AlGa3InY3N8 (Pm), uniaxially strained by +3% along [001] / HSE06@PBE / theoretical min. direct gap: 2.602 eV
CdTe / HSE06@PBE / theoretical min. direct gap: 1.428 eV [experimental value: band gap 1.4 eV (298 K, direct)]
Ga3AlN4 (P-43m), +2% biaxial strain in the (110) plane / HSE06@PBE / theoretical min. direct gap: 3.447 eV [experimental value: Ga3AlN4 (alloy, P63mc): band gap 3.95 eV (film, 106 nm, 300 K, spectroscopic ellipsometry)]
ScLaBaO4 (I4mm) / DFT-HSE06 / theoretical min. direct gap: 4.598 eV
WSTe (P-6m2), using the ReSTe cell parameters / PBE+D3(BJ) (remark: doubtful: the gap is so narrow that the bands may be crossed or inverted) / theoretical min. direct gap: 0.263 eV
SnSi2O6 (C2) / HSE06@PBE / theoretical min. direct gap: 5.431 eV
Ti2SnBaO6 (Amm2) / DFT-HSE06 / theoretical min. direct gap: 3.030 eV
RbCsTeI6 (F-43m), uniaxially strained by +4.5% along [001] / DFT-HSE06 / theoretical min. direct gap: 2.203 eV
AlGaO3 (R32), +1% equibiaxial strain in (0001) / HSE06@PBE / theoretical min. direct gap: 5.699 eV [experimental value: AlGaO3 (alloy, R-3c): band gap 6.45 eV (film, XPS energy-loss onset)]
SnSiGe2 (P-4m2), +3.6% uniaxial strain along [001] / DFT-HSE06 / theoretical min. direct gap: 0.255 eV
MoSTe, ultrathin sheet / DFT-r2SCAN / theoretical min. direct gap: 1.614 eV
cubic PbTiO3 (Pm-3m), started as Pmmm / GW (G0W0 from PBE) / theoretical min. direct gap: 2.834 eV